## Li3Hg (space group Fm-3m, No. 225)
r2SCAN results
computed band gap: 0.00 eV

## Pt5CdAs (space group P4/mmm, No. 123)
r2SCAN+rVV10 results
computed band gap: 0.00 eV

## Rb2PdS2 (space group Immm, No. 71)
HSE06 results
computed band gap: 2.28 eV

## Na2TeO3 (space group P2_1/c, No. 14)
an optimally tuned hybrid with spin-orbit coupling results
computed band gap: 5.42 eV

## HgI (space group R-3m, No. 166)
HSE06+D3 results
computed band gap: 2.57 eV
lab value: HgI (I4/mmm): band gap 2.37 eV (at 300 K, by optical absorption, on a single crystal)

## Nb2BN (space group Cmcm, No. 63)
r2SCAN+rVV10 results
computed band gap: 0.00 eV

## rock-salt GeS (space group Fm-3m, No. 225)
r2SCAN+rVV10 results
computed band gap: 0.00 eV
lab value: GeS (orthorhombic layered alpha-GeS, Pnma): band gap 1.56 eV (300 K, optical absorption)

## Ag4SbSe4Br (space group I-4, No. 82)
HSE06 results
computed band gap: 1.04 eV